Computed values

With r²SCAN+rVV10, we obtain for cubic LaFeO3 [Pm-3m] a magnetic moment of 0.8 μB per atom. When LaFeO3 (orthorhombic perovskite, Pnma) is measured, the saturation moment per atom is 0.0088 μB (single crystal, in a saturating field, weak ferromagnetic moment of canted antiferromagnet).
Calculations on PtPd2NiGe4 [Pm] (biaxially strained by -1.5% in the (001) plane) with DFT (PBE) yield a volume of 16 Å³ per atom.
With DFT (PBEsol), we obtain for MnFeGe4 [I422] (biaxially strained by -1% in the (100) plane) a density of states within about 0.2 eV of the Fermi level of 0.521 states/eV per atom, a spin polarisation near the Fermi level of -19.33 %, a largest spin moment on one atom of 1.321 μB, an energy relative to the unstrained cell of 3.098 meV/atom and a mean in-plane stress, positive in tension of -3.599 GPa.
Calculations on Bi2O2BrI [P4mm] with PBE+D3(BJ) (remark: without LO-TO splitting) yield a highest zone-center phonon of 441 cm⁻¹.
Calculations on Nb5C2N3 [R-3m] (pressurized to 2 GPa) with DFT (PBEsol) yield a volume of 11 Å³ per atom.
Calculations on InAl2Sb2As [P3m1] with DFT (LDA) (remark: doubtful: the gap is so narrow that the bands may be inverted) yield a hole mass (harmonic mean over directions) of 0.090 m_e.
Calculations on Sr2HfTiO6 [P4/mmm] (ε_[001] = -1.2%, uniaxial) with DFT (PBEsol) yield a volume of 13 Å³ per atom.
With WC, we obtain for TaZrSi2 [R-3m] (biaxially strained by +2% in the (0001) plane) a volume of 18 Å³ per atom.
With DFT (r2SCAN), we obtain for Sc2InGaSe6 [P-3m1] a lattice constant a of 4.302 Å, a lattice constant c of 16.28 Å, a density of 4.762 g/cm³ and a mean distance to the nearest neighbour of 2.655 Å.
Calculations on InGa2Sb3 [P63mc] with DFT (PBE) yield a bulk modulus of 41 GPa.
Calculations on Na2TlIn [F-43m] with DFT (PBE) yield a lowest optical phonon at the zone centre (negative if imaginary) of 72.24 cm⁻¹.
With PBE+D3(BJ), we obtain for VMoS2Se2 [P-6m2] (pressurized to 3 GPa) a density of states within about 0.2 eV of the Fermi level of 0.284 states/eV per atom, a spin polarisation near the Fermi level of -8.75 % and a largest spin moment on one atom of 0.724 μB.
Calculations on W [Im-3m] with DFT (LDA) yield an elastic constant C44 of 149.7 GPa, a Poisson's ratio (Hill average) of 0.298, a longitudinal speed of sound in a polycrystal of 5.263 km/s, a transverse speed of sound in a polycrystal of 2.825 km/s and an elastic Debye temperature of 376.5 K. Experiment gives it a C44 of 152 GPa (cubic, single crystal), a Poisson's ratio of 0.27 (polycrystal, 298 K, typical value, isotropic), a longitudinal speed of sound of 5410 m/s (polycrystal, drawn), a transverse speed of sound of 2887 m/s (293 K) and a Debye temperature of 310 K (bcc, mean value).
Calculations on GeBi2SeTe3 [Imm2] with SevenNet-0 (machine-learned potential) yield a formation energy of -0.2 eV per atom.
With SevenNet-0 (machine-learned potential), we obtain for YMnAs2 [P4/nmm] a lowest optical phonon at the zone centre (negative if imaginary) of 13.48 cm⁻¹.
Calculations on SiGe [Pmma] (biaxially strained by -2% in the (100) plane) with DFT (LDA) yield a volume of 20 Å³ per atom.
Calculations on CaTiO2Se [P3m1] with MACE-MPA-0 (machine-learned potential) yield an elastic constant C44 of 67.06 GPa, a Poisson's ratio (Hill average) of 0.329, a longitudinal speed of sound in a polycrystal of 5.978 km/s, a transverse speed of sound in a polycrystal of 3.015 km/s and an elastic Debye temperature of 406.1 K.
Calculations on CdCo2O3 [P3m1] (pressurized to 16 GPa) with DFT (PBE) yield a density of states within about 0.2 eV of the Fermi level of 0.633 states/eV per atom, a spin polarisation near the Fermi level of -45.06 % and a largest spin moment on one atom of 2.351 μB.
With DFT (PBEsol), we obtain for SnGe3 [R3m] (biaxially strained by -0.5% in the (0001) plane) an energy relative to the unstrained cell of 0.644 meV/atom and a mean in-plane stress, positive in tension of -0.676 GPa.
With DFT (r2SCAN), we obtain for NiAs-type CrAs (remark: doubtful) a mean Fermi velocity of 4.884 10⁵ m/s.
With optB86b-vdW, we obtain for Pb2CdSn3Te6 [P4/mmm] (remark: doubtful) an elastic constant C44 of 13.18 GPa, a Poisson's ratio (Hill average) of 0.266, a longitudinal speed of sound in a polycrystal of 3.305 km/s, a transverse speed of sound in a polycrystal of 1.866 km/s and an elastic Debye temperature of 194.2 K.
With DFT (r2SCAN), we obtain for Cu2ScAlO4 [P-3m1] an electron effective mass of 0.63 electron masses.
With SCAN, we obtain for Au3TaS2Te2 [Cmm2] (biaxially strained by -1.6% in the (010) plane) a hole mass (harmonic mean over directions) of 0.272 m_e, an energy relative to the unstrained cell of 3.897 meV/atom and a mean in-plane stress, positive in tension of -1.420 GPa.
Calculations on double perovskite Sr2NiMoO6 [I4/m] (ε_[100] = +2%, uniaxial) with DFT (PBEsol) yield a volume of 12 Å³ per atom. In the lab, unstrained Sr2NiMoO6 (I4/m) shows a volume of 12.16 Å³/atom (diffraction).